Computed values

W<sub>3</sub>TaC<sub>2</sub>N<sub>2</sub> in #25 was studied in DFT-PBEsol, where its a equals 2.906 Å, its b lattice parameter equals 5.663 Å, its c equals 5.023 Å, its calculated density equals 15.76 g/cm^3, its nearest-neighbor distance averaged over all atoms equals 2.183 Å and its shortest N nearest-neighbour distance equals 2.177 Å. Within DFT-PBE, KNbSe2 in P63/mmc (-2% biaxial strain in the (0001) plane) is found to have an a of 3.553 Å, a c of 16.51 Å, a calculated density of 5.336 g/cm^3, a nearest-neighbor distance averaged over all atoms of 2.777 Å, a shortest Se nearest-neighbour distance of 2.630 Å and a longest Se bond length in the first coordination shell of 2.630 Å. Experiment gives unstrained KNbSe2 (P63/mmc) a = 3.48, c = 17.04 Å (diffraction). Within DFT-r2SCAN, double perovskite MoCoBa<sub>2</sub>O<sub>6</sub> ((001)-plane biaxial strain: +2%, cell clamped out of plane) is found to have a total magnetic moment per atom of 0.30 μ_B/atom. hexagonal close-packed osmium ((11-20)-plane biaxial strain: +3%) was studied in DFT-PBE (remark: without LO-TO splitting), where its highest Γ-point phonon frequency equals 169 cm^-1. O3-NaCoO2 in R-3m was studied in DFT-PBEsol (remark: doubtful), where its static relative permittivity equals 11.0. Within DFT-PBEsol, wadsleyite (dimagnesium silicate) in #74 is found to have a longest Mg bond length in the first coordination shell of 2.124 Å. Within LAK, Sn<sub>3</sub>PbO<sub>8</sub> in #65 is found to have an electron effective mass of 0.17 m_e. Within DFT-PBEsol, coloradoite (mercury(II) telluride) (+1.6% strain applied along the [001] axis) is found to have a strain energy per atom of 0.568 meV/atom and an applied uniaxial stress (σ > 0 for tension) of 0.356 GPa. HfCuNaSe<sub>3</sub> in #62 (+2.4% strain applied along the [001] axis) was studied in optB88-vdW, where its theoretical electronic band gap equals 0.44 eV. As measured, unstrained HfCuNaSe3 (P21/m) has a band gap of 1.3 eV (powder, diffuse reflectance). ZrCrN2 in P4/mmm was studied in DFT-PBE, where its bulk modulus B equals 226 GPa. Ni<sub>2</sub>Zr<sub>2</sub>GeSi<sub>3</sub> in #6 was studied in SevenNet-l3i5 (machine-learned potential) (remark: doubtful: it relaxed to a cell whose proportions differ from the given one's by over 8%), where its enthalpy of formation equals -0.47 eV atom⁻¹. Within DFT-PBEsol, CdKSb in #129 ((001)-plane biaxial strain: +1%) (remark: without LO-TO splitting) is found to have a highest Γ-point phonon frequency of 142 cm^-1. NbP in P-6m2 was studied in DFT-PBEsol (remark: without LO-TO splitting), where its highest Γ-point phonon frequency equals 370 cm^-1. As measured, NbP (non-centrosymmetric body-centred tetragonal (NbAs type), I41md) has a highest zone-centre phonon of 389.2 cm⁻¹ (single crystal, 300 K, polarized micro-Raman). PtWSe<sub>4</sub> in #10 was studied in rVV10, where its calculated density equals 8.511 g/cm^3, its nearest-neighbor distance averaged over all atoms equals 2.572 Å, its a equals 5.651 Å, its b lattice parameter equals 3.615 Å, its c equals 6.639 Å and its lattice parameter β (conventional cell) equals 91.74 degrees. Within GFN1-xTB (tight binding), rutile titanium(IV) oxide in #136 ((001)-plane biaxial strain: +2.25%) is found to have a lowest Γ-point phonon frequency excluding acoustic modes (imaginary reported as negative) of -172.1 cm^-1. Within DFT-PBEsol, C40 niobium disilicide is found to have a mean density of states in a window of roughly ±0.2 eV centred on E<sub>F</sub> of 0.393 states/eV per atom. Cu3AsSe4 in I-42m was studied in PET-OMat-S (machine-learned potential), where its volume equals 22.1 Å3/atom. Within PBE+U, CrCoLiF<sub>6</sub> in #163 is found to have a total magnetic moment per atom of 0.33 μ_B/atom. Y2NBr3 in Ibam (at 3 GPa) was studied in DFT-PBEsol, where its orientationally averaged effective hole mass (harmonic average) equals 0.592 m_e. Within Stillinger-Weber (force field), an ultrathin sheet of MoSSe (+1.2% in-plane biaxial strain) is found to have a strain energy per atom of 3.360 meV/atom and an average in-plane stress (tensile positive) of 1.459 N/m. Fe<sub>6</sub>CoPt in #166 was studied in PET-OMat-S (machine-learned potential), where its C<sub>44</sub> equals 70.92 GPa, its Voigt-Reuss-Hill Poisson ratio ν<sub>VRH</sub> equals 0.295, its longitudinal sound velocity v<sub>l</sub> (polycrystalline) equals 5.243 km/s, its shear sound speed (polycrystalline) equals 2.828 km/s and its elastic-constant Debye temperature T<sub>D</sub> equals 407.2 K. elemental iron (Fe) in #139 was studied in DFT (LDA) (remark: doubtful), where its volume equals 9.7 Å3/atom. In experiments on Fe (Im-3m), the volume is 11.70 Å³/atom (8 K, diffraction). L10 PdZn in P4/mmm (-1.6% uniaxial strain along [001]) was studied in DFT-PBEsol, where its lowest Γ-point phonon frequency excluding acoustic modes (imaginary reported as negative) equals 184.2 cm^-1. MgCoO2 in Pmn21 was studied in DFT-PBEsol, where its enthalpy of formation equals -1.64 eV atom⁻¹.